* MoCrMnGa (space group F-43m): r2SCAN volume 14.4 Å³ per atom
* Ba2GdPuO6 (barium gadolinium plutonium oxide) (space group Fm-3m, cubic): r2SCAN+U volume 16.8 Å³ per atom
* La-Au-Sn compound LaAu2Sn3 (space group C2/m, monoclinic): r2SCAN volume 25.3 Å³ per atom
* CuMg14NiO16 (copper magnesium nickel oxide) (space group P4/mmm, tetragonal): r2SCAN+U volume 9.3 Å³ per atom
* Hf-Mn-Co compound HfMnCo2 (space group P4/mmm, tetragonal): r2SCAN volume 13.8 Å³ per atom
* CsCl-type magnesia: r2SCAN volume 9.0 Å³ per atom; vs measured: MgO (Fm-3m): volume 9.34 Å³/atom (diffraction)
* Ca3Mg2Sn4 (space group C2/m): r2SCAN volume 28.2 Å³ per atom
* Ba4AlIr2O10 (barium aluminum iridium oxide) (space group Cmc21, orthorhombic): r2SCAN volume 14.6 Å³ per atom
* NaBa2Cu3S5 (sodium barium copper sulfide) (space group C2/m, monoclinic): r2SCAN volume 21.3 Å³ per atom; vs measured: volume 21.35 Å³/atom (293 K, diffraction)
* hexagonal antiperovskite Ba3BiN: r2SCAN+rVV10 volume 33.5 Å³ per atom
* Sc-Hf-Co compound ScHf5Co6 (space group Cmmm, orthorhombic): r2SCAN volume 15.8 Å³ per atom
* AuSb2Se (space group C2/m): r2SCAN volume 24.4 Å³ per atom
* Lu5Si3O (space group I4/mcm, tetragonal): r2SCAN volume 20.3 Å³ per atom
* Yb-Ni-Os compound Yb2NiOs3 (space group R-3m, rhombohedral): r2SCAN volume 16.8 Å³ per atom
* ordered K0.5Na0.5SbO2 (space group C2, monoclinic): r2SCAN volume 18.2 Å³ per atom
* C6H16N6O10Zn (space group C2/c): r2SCAN+rVV10 volume 8.8 Å³ per atom